Simulation summary

Within PBEsol, LaYPtPd (space group F-43m) is found to have a lowest Γ-point phonon frequency excluding acoustic modes (imaginary reported as negative) of 42.20 cm^-1. KSeAsS (space group Cc) was studied in HSE06, where its bulk elastic modulus equals 11 GPa. InVO4 (space group Cmcm) was studied in HSE06, where its length of lattice vector a equals 5.720 Å, its b lattice parameter equals 8.582 Å, its unit-cell edge length c equals 6.661 Å, its crystal density equals 4.668 g cm⁻³, its average nearest-neighbour interatomic distance equals 1.766 Å and its shortest O nearest-neighbour distance equals 1.643 Å. Experimentally, it has a = 5.758, b = 8.53, c = 6.587 Å (powder X-ray diffraction, on the paper's own axes). Experimentally, InVO4 (phase not stated) has a density of 4.61 g/cm³ (crystalline phase). Within r²SCAN+D3(BJ), NbTe2Br2 (space group P-1) is found to have a length of lattice vector a of 6.798 Å, a b lattice parameter of 7.034 Å, a unit-cell edge length c of 7.783 Å, a crystal density of 5.719 g cm⁻³, an average nearest-neighbour interatomic distance of 2.733 Å and a shortest Br nearest-neighbour distance of 2.786 Å. In3GaSe4 (space group R3m) (+3% biaxial strain in the (0001) plane, other dimensions held) was studied in HISS, where its calculated band-gap energy equals 0.96 eV. Within PET-MAD-S 1.6 (machine-learned potential), Rh8CuAu (space group P4/m) is found to have an E_f of 0.04 eV/atom. Within HSEsol, Co2P2SeS (space group P2_1) is found to have an average volume per atom of 13.3 Å3/atom. Within r2SCAN, MgCdZn2Te4 (space group P3m1) is found to have a conduction-band effective mass of 0.13 m_e. Within HSE06, V2In (space group I4/mmm) (-3% biaxial strain in the (001) plane) is found to have an average volume per atom of 15.2 Å3/atom. Ba2LaSbO6 (space group R-3) was studied in PBEsol0, where its calculated direct band gap equals 6.535 eV. Within HSEsol, omega-Nb (space group P6/mmm) (-1.5% uniaxial strain along [1-100]) (remark: without LO-TO splitting) is found to have a highest optical phonon frequency at Γ of 214 cm^-1. Mg2CdZnSe4 (space group P-4m2) (+2% biaxial strain in the (110) plane) was studied in r2SCAN (remark: without LO-TO splitting), where its highest optical phonon frequency at Γ equals 332 cm^-1. Within vdW-DF2, VAu5 (space group P2/m) (-0.75% biaxial strain in the (001) plane) is found to have a DOS within ~0.4 eV of E_F of 0.656 states/eV per atom and a highest spin magnetic moment among all atomic sites of 2.318 μ_B. NaSr4B3N6 (space group Im-3m) was studied in PBEsol, where its lowest Γ-point phonon frequency excluding acoustic modes (imaginary reported as negative) equals 76.68 cm^-1, its lattice thermal conductivity at room temperature, averaged over x, y and z equals 3.447 W/(m·K) and its isotopically pure lattice thermal conductivity κ_pure at room temperature, averaged over x, y and z equals 3.451 W/(m·K). L12 Ni3Co (space group Pm-3m) was studied in PBEsol, where its net magnetic moment μ equals 0.91 μ_B/atom. In the lab, Ni3Co (alloy, Fm-3m) shows a saturation moment per atom of 0.9625 μB (magnetic induction). Within SevenNet-l3i5+D3(BJ) (machine-learned potential), SrMg2Bi2 (space group I4/mmm) (-1% biaxial strain in the (001) plane) (remark: without LO-TO splitting) is found to have a highest optical phonon frequency at Γ of 225 cm^-1. Within r2SCAN, TiAl5 (space group Cm) is found to have a crystal density of 3.165 g cm⁻³, an average nearest-neighbour interatomic distance of 2.752 Å, a length of lattice vector a of 10.27 Å, a b lattice parameter of 2.910 Å, a unit-cell edge length c of 6.622 Å and a cell angle beta (conventional cell) of 104.3 deg. Within WC, Sc2AgSi2 (space group P4/mbm) is found to have a DOS within ~0.2 eV of E_F of 0.502 states/eV per atom. Ni2GaSi (space group P6_3/mmc) was studied in PBEsol+DMFT, where its calculated band-gap energy equals 0.00 eV. Sn2PbC (space group I-42d) was studied in PBEsol, where its bulk elastic modulus equals 63 GPa. HfTa2V3C6 (space group P4mm) was studied in LDA (remark: doubtful: it includes the strain energy of another functional's geometry), where its E_f equals -0.54 eV/atom. Mo2RhNi (space group P4/mmm) was studied in r²SCAN+rVV10, where its average volume per atom equals 13.6 Å3/atom. Within PET-OMat-S (machine-learned potential), LuIrSi3 (space group I4mm) is found to have a c44 of 51.51 GPa, a Poisson's ratio (Hill) of 0.347, a longitudinal wave speed c_L in a polycrystal of 4.640 km/s, a polycrystalline transverse sound velocity of 2.243 km/s and a θ_D from the mean sound velocity of 292.8 K. Sn6STe5 (space group P-3m1) (at 4 GPa) was studied in HSE06, where its average volume per atom equals 28.4 Å3/atom.